As measured, ZrSiO4 (I41/amd) has a = 6.607 Å (zircon, X-ray diffraction) and a density of 4.56 g/cm³ (tetragonal, 293 K). GGA-PBE gives zirconium(IV) silicate in I4$_{1}$/amd, No. 141 a length of lattice vector a of 6.679 Å, a lattice parameter c of 6.025 Å, a density of 4.531 g/cm3, a nearest-neighbor distance averaged over all atoms of 1.725 Å, a minimum first-shell coordination distance d$_{min}$ of Si of 1.639 Å and a maximum first-shell Si–neighbour separation r$_{max}$ of 1.639 Å.

GGA-PBE predicts that MgZnO2 in P3m1 (-1% biaxial strain in the (0001) plane) has a length of lattice vector a of 3.267 Å, a lattice parameter c of 5.260 Å, a density of 4.156 g/cm3, a nearest-neighbor distance averaged over all atoms of 1.988 Å, a minimum first-shell coordination distance d$_{min}$ of Mg of 1.975 Å and a maximum first-shell Mg–neighbour separation r$_{max}$ of 1.998 Å.

Experimentally, AgO (I41/a) has a = 6.833, c = 9.122 Å (diffraction). Experimentally, AgO (monoclinic, P21/c) has a density of 7.713 g/cm³ (298 K, X-ray density). GGA-PBEsol predicts that tetragonal silver monoxide has a length of lattice vector a of 6.754 Å, a lattice parameter c of 9.233 Å, a density of 7.814 g/cm3, a nearest-neighbor distance averaged over all atoms of 2.044 Å, a minimum first-shell coordination distance d$_{min}$ of O of 2.027 Å and a maximum first-shell O–neighbour separation r$_{max}$ of 2.096 Å.

Experimentally, Cu (Fm-3m) has a density of 8900 kg/m³ (300 K). GGA-PBE predicts that hcp copper in P6$_{3}$/mmc, No. 194 (initial structure: hcp) has a length of lattice vector a of 2.577 Å, a lattice parameter c of 4.206 Å, a density of 8.723 g/cm3, a nearest-neighbor distance averaged over all atoms of 2.576 Å and a shortest Cu–X distance (X any atom) of 2.576 Å.

GGA-PBE gives LiCo$_{6}$P$_{4}$ in P$\bar{6}$m2, No. 187 a length of lattice vector a of 6.533 Å and a lattice parameter c of 3.331 Å.

GGA-PBE predicts that HfSiC2 in R3m has a length of lattice vector a of 3.311 Å, a lattice parameter c of 16.80 Å, a density of 7.201 g/cm3 and a nearest-neighbor distance averaged over all atoms of 1.976 Å.

GGA-PBEsol gives ordered Mg$_{0.5}$Hg$_{0.5}$Se in Pm, No. 6 a length of lattice vector a of 5.997 Å, a cell length b of 4.299 Å, a lattice parameter c of 12.80 Å, a density of 5.778 g/cm3, a nearest-neighbor distance averaged over all atoms of 2.592 Å and a conventional unit-cell parameter β of 90.01 degrees.

r²SCAN gives Zn3InAlO6 in R3m (+0.5% biaxial strain in the (0001) plane) a length of lattice vector a of 3.269 Å, a lattice parameter c of 41.20 Å, a density of 5.671 g/cm3, a nearest-neighbor distance averaged over all atoms of 1.953 Å, a minimum first-shell coordination distance d$_{min}$ of O of 1.870 Å and a maximum first-shell O–neighbour separation r$_{max}$ of 2.186 Å.

GGA-PBEsol gives Sn$_{4}$Ge$_{3}$C in P$\bar{4}$3m, No. 215 a length of lattice vector a of 5.838 Å, a density of 5.880 g/cm3, a nearest-neighbor distance averaged over all atoms of 2.411 Å, a minimum first-shell coordination distance d$_{min}$ of Sn of 2.285 Å and a maximum first-shell Sn–neighbour separation r$_{max}$ of 2.285 Å.

GGA-PBE gives TmTb$_{2}$Ni$_{3}$Ga$_{8}$ in Immm, No. 71 a length of lattice vector a of 4.169 Å, a cell length b of 9.662 Å and a lattice parameter c of 11.98 Å.

Measurements on Ba2Bi2O5 (P21/c) find a = 7.341, b = 7.579, c = 6.072 Å (synchrotron X-ray and neutron powder diffraction, on the paper's own axes). GGA-PBE predicts that Ba$_{2}$Bi$_{2}$O$_{5}$ in P2$_{1}$/c, No. 14 has a length of lattice vector a of 7.570 Å, a cell length b of 7.496 Å, a lattice parameter c of 6.379 Å, a density of 7.223 g/cm3, a nearest-neighbor distance averaged over all atoms of 2.234 Å and a conventional unit-cell parameter β of 101.1 degrees.

GGA-PBE gives PrNi$_{3}$Ga$_{2}$ in P$\bar{6}$2m, No. 189 a length of lattice vector a of 8.924 Å and a lattice parameter c of 4.127 Å.

PBE+D3(BJ) predicts that WMoS$_{2}$Se$_{2}$ in P3m1, No. 156 has a length of lattice vector a of 3.213 Å, a lattice parameter c of 24.85 Å, a density of 7.503 g/cm3 and a nearest-neighbor distance averaged over all atoms of 2.458 Å.

r²SCAN+D3(BJ) predicts that Zr$_{2}$TiSSe$_{5}$ in Cm, No. 8 has a length of lattice vector a of 13.76 Å, a cell length b of 3.691 Å, a lattice parameter c of 8.790 Å, a density of 5.082 g/cm3, a nearest-neighbor distance averaged over all atoms of 2.576 Å and a conventional unit-cell parameter β of 105.8 degrees.

r²SCAN+D3(BJ) predicts that MoReSe$_{2}$Te$_{2}$ in P3m1, No. 156 has a length of lattice vector a of 3.463 Å, a lattice parameter c of 13.23 Å, a density of 8.405 g/cm3 and a nearest-neighbor distance averaged over all atoms of 2.585 Å.

GGA-PBEsol gives ordered Sc$_{0.8}$Al$_{0.2}$N in R$\bar{3}$m, No. 166 (-2.4% strain applied along the [0001] axis) a length of lattice vector a of 3.128 Å, a lattice parameter c of 37.05 Å, a density of 4.395 g/cm3, a nearest-neighbor distance averaged over all atoms of 2.178 Å, a minimum first-shell coordination distance d$_{min}$ of N of 2.112 Å and a maximum first-shell N–neighbour separation r$_{max}$ of 2.209 Å.

r²SCAN gives SnSi$_{2}$Ge$_{3}$ in Cc, No. 9 ((001) in-plane biaxial strain of -1.5%) a length of lattice vector a of 6.902 Å, a cell length b of 11.98 Å, a lattice parameter c of 7.022 Å, a density of 4.750 g/cm3, a nearest-neighbor distance averaged over all atoms of 2.411 Å and a minimum first-shell coordination distance d$_{min}$ of Sn of 2.596 Å.

GGA-PBEsol gives PtNiGe2 in Pmc21 (-2% uniaxial strain along [001]) a length of lattice vector a of 3.596 Å, a cell length b of 6.009 Å, a lattice parameter c of 5.398 Å, a density of 11.36 g/cm3, a nearest-neighbor distance averaged over all atoms of 2.390 Å and a minimum first-shell coordination distance d$_{min}$ of Ge of 2.370 Å.

PBE+D3(BJ) predicts that MoSTe in R3m, No. 160 ((0001) in-plane biaxial strain of -1.5%) has a length of lattice vector a of 3.273 Å, a lattice parameter c of 19.26 Å, a density of 7.128 g/cm3, a nearest-neighbor distance averaged over all atoms of 2.504 Å, a minimum first-shell coordination distance d$_{min}$ of Mo of 2.405 Å and a maximum first-shell Mo–neighbour separation r$_{max}$ of 2.701 Å.

GGA-PBEsol predicts that WHfO$_{4}$ in Cmmm, No. 65 (pressure: 8 GPa) has a length of lattice vector a of 6.718 Å, a cell length b of 6.876 Å, a lattice parameter c of 2.988 Å, a density of 10.26 g/cm3, a nearest-neighbor distance averaged over all atoms of 2.001 Å and an average distance from the Hf site to its 6 nearest neighbors of 2.048 Å.

GGA-PBE predicts that Ta$_{3}$Co$_{8}$Al in C2/m, No. 12 (pressure: 3 GPa) has a length of lattice vector a of 8.773 Å, a cell length b of 5.320 Å, a lattice parameter c of 6.763 Å, a density of 11.85 g/cm3, a nearest-neighbor distance averaged over all atoms of 2.471 Å and a minimum first-shell coordination distance d$_{min}$ of Ta of 2.507 Å.

PBE+D3(BJ) gives HfPtS$_{4}$ in P2/m, No. 10 ((001) in-plane biaxial strain of +0.8%) a length of lattice vector a of 5.680 Å, a cell length b of 3.624 Å, a lattice parameter c of 5.860 Å, a density of 6.915 g/cm3, a nearest-neighbor distance averaged over all atoms of 2.447 Å and a minimum first-shell coordination distance d$_{min}$ of S of 2.423 Å.

GGA-PBEsol predicts that Ge$_{5}$Si$_{7}$ in Pmm2, No. 25 has a length of lattice vector a of 3.918 Å, a cell length b of 3.921 Å, a lattice parameter c of 16.57 Å, a density of 3.651 g/cm3 and a nearest-neighbor distance averaged over all atoms of 2.388 Å.

GGA-PBE predicts that Mo$_{2}$RhNiAl$_{4}$ in R$\bar{3}$m, No. 166 (pressure: 12 GPa) has a length of lattice vector a of 4.232 Å, a lattice parameter c of 20.51 Å, a density of 7.226 g/cm3, a nearest-neighbor distance averaged over all atoms of 2.540 Å, a minimum first-shell coordination distance d$_{min}$ of Rh of 2.515 Å and a maximum first-shell Rh–neighbour separation r$_{max}$ of 2.581 Å.